Benchmark for AlPS4 (P222)

### Volume
| source | value | notes |
|---|---|---|
| rev-vdW-DF2 | 24.84 Å³/atom | calculated |
| PBE+D3(BJ) | 24.39 Å³/atom | calculated |
| DFT (LDA) | 23.05 Å³/atom | calculated |
| r2SCAN+D4 | 25.55 Å³/atom | calculated |
| r2SCAN+rVV10 | 25.22 Å³/atom | calculated |
| HSE06+D3 | 24.04 Å³/atom | calculated |
| DFT (r2SCAN) | 27.39 Å³/atom | calculated |
| PET-MAD-S 1.6+D3(BJ) (machine-learned potential) | 25.42 Å³/atom | calculated |
| r2SCAN+D3(BJ) | 25.04 Å³/atom | calculated |
| optB86b-vdW | 24.92 Å³/atom | calculated |
| measured | 23.99 Å³/atom | diffraction |